First-principles data

AgIn4 (space group I4/mmm)
functional: r²SCAN+rVV10
density of states within about 0.2 eV of the Fermi level: 0.402 states/eV per atom

GaIn2BN4 (space group Pm)
functional: GW (G0W0@PBE)
computed smallest direct gap: 1.002 eV

C7GeSi8 (space group Pm), -1% biaxial strain in the (100) plane
functional: DFT-PBE
volume: 11.4 Å³/atom

beta-N4Sn3
functional: DFT-PBE
remark: doubtful
elastic constant C44: 33.38 GPa
Poisson's ratio (Hill average): 0.355
Vickers hardness (empirical estimate): 5.201 GPa
longitudinal speed of sound in a polycrystal: 5.187 km/s
transverse speed of sound in a polycrystal: 2.459 km/s
elastic Debye temperature: 319.3 K
experimental value: N4Sn3 (γ, spinel, Fd-3m): Vickers hardness 11 GPa

AlFeLa2O6 (space group R-3), +1% biaxial strain in the (0001) plane
functional: MACE-MPA-0 (machine-learned potential)
volume: 12.0 Å³/atom

CoNi2Si6 (space group P-3m1), +1.5% biaxial strain in the (0001) plane
functional: DFT-PBE
density of states within about 0.2 eV of the Fermi level: 0.213 states/eV per atom
mean in-plane stress, positive in tension: 4.832 GPa

Al4Sr (space group I4/mmm), -3% uniaxial strain along [001]
functional: DFT-PBE
lattice constant a: 4.496 Å
lattice constant c: 10.92 Å
density: 2.942 g/cm³
mean distance to the nearest neighbour: 2.780 Å
shortest distance from Al to its first shell of neighbours: 2.561 Å
longest distance from Al to its first shell of neighbours: 2.675 Å
experimental value: unstrained Al4Sr (I4/mmm): a = 4.461, c = 11.209 Å, density 2.948 g/cm³ (X-ray density)

Al2O6TiY (space group R3)
functional: MACE-MPA-0 (machine-learned potential)
shear modulus (Hill average): 82.69 GPa
Young's modulus (Hill average): 215.7 GPa
elastic constant C11: 325.6 GPa
elastic constant C12: 165.2 GPa
elastic constant C13: 111.1 GPa
elastic constant C33: 254.0 GPa

MoReS2Se2 (space group R3m)
functional: MACE-MPA-0 (machine-learned potential)
remark: doubtful: it includes the strain energy of another functional's geometry
energy of formation: -0.46 eV/atom

β-Sn (space group I41/amd)
functional: DFT (LDA)
volume: 26.0 Å³/atom
experimental value: volume 27.06 Å³/atom (298 K, diffraction)

Li3SbO4 (space group I4/mmm)
functional: HSEsol
computed smallest direct gap: 3.919 eV

Mo2Ta (space group I4/mmm)
functional: DFT-r2SCAN
remark: doubtful: it includes the strain energy of another functional's geometry
energy of formation: -0.18 eV/atom